Simulation summary

Q: What does r2SCAN+rVV10 give for orthorhombic GeSe (Cmcm, orthorhombic)?
A: The computed VBM–CBM gap is 0.0 eV.
As measured, GeSe (orthorhombic, Pnma) has a band gap of 1.16 eV.

Q: What does HSE06 give for GaAl2As3 (Cc)?
A: The computed VBM–CBM gap is 2.1 eV.

Task: estimate the G0W0 with spin-orbit coupling result for monoclinic Ag8Al8S15Se (C2, monoclinic).
Answer: computed VBM–CBM gap 3.4 eV

Q: What does r2SCAN give for tetragonal Li2S4SiZn (I-4, tetragonal)?
A: The computed VBM–CBM gap is 3.8 eV.
As measured, Li2S4SiZn (orthorhombic) has a band gap of 3.9 eV.

Task: estimate the r2SCAN result for MgTe (F-43m).
Answer: computed VBM–CBM gap 3.1 eV
In the lab, it shows a band gap of 3.67 eV (2 K).

Task: estimate the r2SCAN result for orthorhombic AlFe14V (Cmmm, orthorhombic).
Answer: computed VBM–CBM gap 0.0 eV

Task: estimate the HSE06 result for tetragonal GeTe4Zn2 (I-42m, tetragonal).
Answer: computed VBM–CBM gap 1.2 eV

Q: What does HSE06 give for triclinic GaO3Si (P1, triclinic)?
A: The computed VBM–CBM gap is 4.6 eV.

Q: What does HSEsol give for tetragonal BaO5PdY2 (P4/mbm, tetragonal)?
A: The computed VBM–CBM gap is 4.1 eV.

Q: What does HSE06 give for Cd2Te3O9 (P21/c)?
A: The computed VBM–CBM gap is 3.6 eV.

Task: estimate the r2SCAN+rVV10 result for SbAs3Te6 (P21/m).
Answer: computed VBM–CBM gap 0.2 eV

Task: estimate the PBE0 result for monoclinic ordered Ga0.25Al0.75N (Pm, monoclinic).
Answer: computed VBM–CBM gap 5.7 eV
Experimentally, Ga0.25Al0.75N (alloy, wurtzite, P63mc) has a band gap of 5.25 eV (film, 300 K, deep-UV photoluminescence).

Task: estimate the HSEsol result for Bi12In20TeSe47 (P1).
Answer: computed VBM–CBM gap 1.8 eV

Task: estimate the r2SCAN result for KSr2BiF8 (I4/mmm).
Answer: computed VBM–CBM gap 6.1 eV

Task: estimate the HSE06 result for tetragonal ordered Mg0.2Cd0.8Se (I-4, tetragonal).
Answer: computed VBM–CBM gap 1.9 eV

Q: What does HSE06 give for La2AlTe (Cmcm)?
A: The computed VBM–CBM gap is 0.0 eV.

Q: What does r2SCAN give for K2Sb4S7 (C2/c)?
A: The computed VBM–CBM gap is 1.8 eV.

Q: What does r2SCAN give for lenaite (AgFeS2)?
A: The computed VBM–CBM gap is 0.8 eV.
As measured, AgFeS2 (I-42d) has a band gap of 0.88 eV (nanostructure, optical measurements on nanowire ensembles).

Task: estimate the HSE06 result for monoclinic CdGa4SSb4 (Cm, monoclinic).
Answer: computed VBM–CBM gap 0.8 eV

Q: What does HSE06 give for rhombohedral Ge3SbTe5Tl (R3m, rhombohedral)?
A: The computed VBM–CBM gap is 0.6 eV.

Q: What does HSE06 give for Bi4As2Se3 (P-3m1)?
A: The computed VBM–CBM gap is 0.8 eV.

Task: estimate the HSE06 result for Sr2CeMnO6 (P21/c).
Answer: computed VBM–CBM gap 3.8 eV

Q: What does HSE06+D3 give for InAsO3 (R3m)?
A: The computed VBM–CBM gap is 4.5 eV.

Q: What does an optimally tuned hybrid with spin-orbit coupling give for tetragonal AgInMg2Te4 (I-42m, tetragonal)?
A: The computed VBM–CBM gap is 2.3 eV.

Task: estimate the HSE06 result for monoclinic GaMg2N4P (Pc, monoclinic).
Answer: computed VBM–CBM gap 4.8 eV

Q: What does HSE06 give for triclinic CaNbO4 (P-1, triclinic)?
A: The computed VBM–CBM gap is 4.7 eV.

Task: estimate the HSE06 result for NaSn2Te3 (C2/m).
Answer: computed VBM–CBM gap 0.0 eV

Task: estimate the G0W0 with spin-orbit coupling result for trigonal GaS3Sn (P-31m, trigonal).
Answer: computed VBM–CBM gap 0.9 eV

Q: What does HSE06 give for rhombohedral SSb2Te2 (R-3m, rhombohedral)?
A: The computed VBM–CBM gap is 0.5 eV.

Task: estimate the DD-RSH-CAM with spin-orbit coupling result for monoclinic BiTe3Y (P21/m, monoclinic).
Answer: computed VBM–CBM gap 1.0 eV

Task: estimate the HSE06 result for triclinic Bi3InO16Ta4 (P1, triclinic).
Answer: computed VBM–CBM gap 4.2 eV

Q: What does r2SCAN give for tetragonal MnPt2Ta (P4/mmm, tetragonal)?
A: The computed VBM–CBM gap is 0.0 eV.